When PdNi7 (Fm-3m) is calculated with r2SCAN meta-GGA, the K_0 is 194 GPa. When CoZr2As (P21/m) is calculated with r2SCAN meta-GGA, the K_0 is 138 GPa. We ran r2SCAN meta-GGA on Sr5Cu2O8 (I4/mmm) and found that its K_0 is 107 GPa. We ran r²SCAN+rVV10 on NiAs-type ScTe (P63/mmc) and found that its K_0 is 70 GPa. When InMg2CuS4 (I-42m) is calculated with r²SCAN+rVV10, the K_0 is 68 GPa. When RuTh3 (Pnma) is calculated with r2SCAN meta-GGA, the K_0 is 65 GPa. In the lab, CdIn2S4 (Fd-3m) shows a bulk modulus of 78 GPa (powder, high-pressure X-ray diffraction). When CdIn2S4 (Fd-3m) is calculated with r²SCAN+rVV10, the K_0 is 77 GPa. We ran r²SCAN+rVV10 on CdAg2GeS4 (Pmn21) and found that its K_0 is 62 GPa. We ran r2SCAN meta-GGA on CuGePS (Pmn21) and found that its K_0 is 86 GPa. When Fe5Ni6Ge (P4/mmm) is calculated with r2SCAN meta-GGA, the K_0 is 188 GPa. When SnAg2Sr2 (C2/c) is calculated with r2SCAN meta-GGA, the K_0 is 44 GPa. We ran r2SCAN meta-GGA on CuAu-ordered Ga2AsP and found that its K_0 is 80 GPa. Experiment gives CaV2O6 (C2/m) a bulk modulus of 49.1 GPa (powder, high-pressure synchrotron X-ray diffraction). When CaV2O6 (C2/m) is calculated with r²SCAN+U, the K_0 is 34 GPa. When CuCo8Hf3 (Cmcm) is calculated with r2SCAN meta-GGA, the K_0 is 180 GPa. We ran r2SCAN meta-GGA on ReTeSe (F-43m) and found that its K_0 is 81 GPa. We ran r2SCAN meta-GGA on Mo6TlO17 (P-3m1) and found that its K_0 is 66 GPa. We ran r²SCAN+rVV10 on Sc4C2I5 (C2/m) and found that its K_0 is 34 GPa. We ran r2SCAN meta-GGA on TlZr3C2 (P63/mmc) and found that its K_0 is 145 GPa. When Dy6Mn23 (Fm-3m) is calculated with r2SCAN meta-GGA, the K_0 is 68 GPa. When Fe8Mn (R-3) is calculated with r2SCAN meta-GGA, the K_0 is 158 GPa. Measurements on NiAl (Pm-3m) find a bulk modulus of 166 GPa. We ran DFT (PBEsol) on B2 NiAl (Pm-3m) and found that its K_0 is 174 GPa. When Ir2NiBa (R3m) is calculated with r2SCAN meta-GGA, the K_0 is 102 GPa. When Li3CuMg8In4S16 (Cm) is calculated with r2SCAN meta-GGA, the K_0 is 52 GPa. We ran r2SCAN meta-GGA on CeRuGa2 (P21/m) and found that its K_0 is 107 GPa. When Sr7Mg16TiO24 (Fmm2) is calculated with r2SCAN meta-GGA, the K_0 is 115 GPa. We ran r²SCAN+rVV10 on Mg3Pd3Zn2 (R3m) and found that its K_0 is 105 GPa. When TaW (Fd-3m) is calculated with r2SCAN meta-GGA, the K_0 is 259 GPa. We ran r²SCAN+rVV10 on LaCu4Zn2 (Pnma) and found that its K_0 is 103 GPa. When BiSn2Ga (I-42d) is calculated with r²SCAN+rVV10, the K_0 is 44 GPa. We ran DFT (PBEsol) on Zr5Ga2C3 (R-3m) and found that its K_0 is 148 GPa. When Ag3GeO4 (P-43n) is calculated with r2SCAN meta-GGA, the K_0 is 103 GPa. We ran r²SCAN+rVV10 on NbIn31Sb32 (P-43m) and found that its K_0 is 47 GPa.